Simulation summary

wurtzite BeTe; HSE06 with spin-orbit coupling; calculated band gap E$_{g}$: 2.6 eV; vs experiment: BeTe (zinc blende, F-43m): band gap 2.8 eV (300 K, indirect, optical reflection)
WO$_{3}$ (tungsten oxide) (space group P2/c); r²SCAN+U; calculated band gap E$_{g}$: 2.6 eV; vs experiment: WO3 (P21/c): band gap 2.76 eV
HfTi2Sn3B2O9N2 (space group P3); HSE; calculated band gap E$_{g}$: 2.5 eV
BaSrZr$_{2}$Nb$_{2}$Ge$_{2}$O$_{2}$ (space group P4/nmm); r²SCAN; calculated band gap E$_{g}$: 0.0 eV
CuMgZnAlS$_{4}$ (space group I$\bar{4}$); HSE; calculated band gap E$_{g}$: 3.3 eV
MgS (magnesium sulfide) (space group F$\bar{4}$3m); HSE06 with spin-orbit coupling; calculated band gap E$_{g}$: 4.5 eV
Li$_{2}$Ga$_{2}$SiTe$_{2}$S$_{4}$ (space group I$\bar{4}$2d); r²SCAN; calculated band gap E$_{g}$: 2.9 eV
YF$_{3}$ (yttrium fluoride) (space group P$\bar{3}$c1); HSE; calculated band gap E$_{g}$: 10.1 eV
Fe6SnSi (space group P4/mmm); r²SCAN; calculated band gap E$_{g}$: 0.0 eV
Sr$_{8}$Ag$_{3}$Te$_{10}$ (strontium silver telluride) (space group P$\bar{3}$m1); r²SCAN; calculated band gap E$_{g}$: 0.0 eV
MgCd3S4 (space group Pmn21), start: r²SCAN; GW (G0W0 from r²SCAN); calculated band gap E$_{g}$: 3.2 eV
YMgSiO$_{4}$F (space group C2/c); HSE; calculated band gap E$_{g}$: 7.1 eV
YAl$_{13}$N$_{14}$ (yttrium aluminum nitride) (space group C222); r²SCAN; calculated band gap E$_{g}$: 3.2 eV
BaTeI (space group Immm); HSE; calculated band gap E$_{g}$: 1.6 eV
Ni$_{9}$O$_{14}$ (nickel oxide) (space group P$\bar{1}$); r²SCAN+U; calculated band gap E$_{g}$: 0.8 eV
CaY$_{7}$Si$_{3}$O$_{16}$(AsO$_{4}$) (space group P1); r²SCAN; calculated band gap E$_{g}$: 4.8 eV
CdZnSeS (space group P3m1); HSE; calculated band gap E$_{g}$: 2.2 eV; vs experiment: Cd0.5Zn0.5S0.5Se0.5 (wurtzite, P63mc): band gap 2.43 eV (film, 300 K, optical transmission)
LiNb8O16 (space group P-1); r²SCANh; calculated band gap E$_{g}$: 0.0 eV
In2SeS2 (space group I41/amd); HSE; calculated band gap E$_{g}$: 1.3 eV
Ta$_{2}$O$_{5}$ (tantalum oxide) (space group C2/m); HSE; calculated band gap E$_{g}$: 3.1 eV; vs experiment: Ta2O5 (Amm2): band gap 4.0 eV (powder, diffuse reflectance)
CsRb(SH)(SeH) (space group Pm); evGW0; calculated band gap E$_{g}$: 5.7 eV
Bi8In3IrTa3SbO28 (space group P1); HSE; calculated band gap E$_{g}$: 2.5 eV
Ca$_{4}$Y$_{2}$GeSe$_{5}$ (space group C2/m); HSE; calculated band gap E$_{g}$: 0.7 eV
anti-K2NiF4-type Ca$_{4}$As$_{2}$O; HSE; calculated band gap E$_{g}$: 1.9 eV